tetragonal NbTi₂B₂ (#127) was studied in r²SCAN+SOC, where its atomic volume equals 12.0 Å3/atom.
cubic In₅Mg₃Au₄ (#215) was studied in PET-OMat-S (machine-learned potential), where its atomic volume equals 23.5 Å3/atom.
orthorhombic PdKRbBr₄ (#47) was studied in r2SCAN, where its atomic volume equals 35.9 Å3/atom.
Within r2SCAN, rhombohedral Ra₂AsI (#166) (uniaxially strained by -1% along [112̄0]) is found to have an atomic volume of 46.0 Å3/atom.
cubic CuNi₄Ti (#216) was studied in r2SCAN, where its atomic volume equals 11.6 Å3/atom.
orthorhombic AlRuMo₂ (#71) was studied in WC, where its atomic volume equals 14.4 Å3/atom.
In experiments on GaCsS2 (C2/c), the volume is 30.83 Å³/atom (diffraction). monoclinic GaCsS₂ (#5) was studied in PBEsol, where its atomic volume equals 34.1 Å3/atom.
Within rVV10, tetragonal CrCu₂S₄ (#111) is found to have an atomic volume of 20.5 Å3/atom.
Within r2SCAN, orthorhombic HfCdZnO₄ (#38) is found to have an atomic volume of 12.9 Å3/atom.
hexagonal Al₃PdZr₃Si₂ (#189) was studied in optB86b-vdW, where its atomic volume equals 16.9 Å3/atom.
tetragonal Nb₂Ta (#123) was studied in r2SCAN, where its atomic volume equals 18.0 Å3/atom.
hexagonal VNbTa₄N₆ (#174) was studied in r²SCAN+SOC, where its atomic volume equals 11.0 Å3/atom.
InGeI2Br (Cm) was studied in PBEsol, where its atomic volume equals 34.2 Å3/atom.
Within PET-OMat-S+D3(BJ) (machine-learned potential), tetragonal TlRb₂CsCl₄ (#139) is found to have an atomic volume of 36.7 Å3/atom.
cubic Pd₂La (#227) was studied in r2SCAN, where its atomic volume equals 20.0 Å3/atom.
Within vdW-DF, orthorhombic NaK₂I₃ (#71) is found to have an atomic volume of 42.4 Å3/atom.
tetragonal Ru₂MgGe₂ (#139) was studied in PBEsol, where its atomic volume equals 16.8 Å3/atom.
Within N12, orthorhombic Ga₄NP₂Bi (#25) is found to have an atomic volume of 20.0 Å3/atom.
YNiB2 (Amm2) (+1.5% uniaxial strain along [100]) was studied in HSEsol, where its atomic volume equals 13.4 Å3/atom.
tetragonal Ge₅Si (#119) was studied in r²SCAN+D3(BJ), where its atomic volume equals 22.0 Å3/atom.
Within PET-MAD-S 1.6 (machine-learned potential), tetragonal Cu₃YGe (#99) is found to have an atomic volume of 16.2 Å3/atom.
Within PET-MAD-S 1.6 (machine-learned potential), HfPbGe2O8 (Pmmm) is found to have an atomic volume of 11.3 Å3/atom.
orthorhombic Ag₅Pt (#65) was studied in PET-OMat-S (machine-learned potential), where its atomic volume equals 17.3 Å3/atom.
Within MACE-MPA-0 (machine-learned potential), monoclinic Zn₂SrGe₂ (#12) (remark: doubtful) is found to have an atomic volume of 20.8 Å3/atom.